SmTl9Te6 (I4/m): calculated and measured properties

Lattice constant a. In the lab it is 8.865 Å (295 K, powder X-ray diffraction). Calculations give 8.741 Å with PBEsol.

Lattice constant c. Experiment gives 13.064 Å (295 K, powder X-ray diffraction). Calculations give 13.1 Å with PBEsol.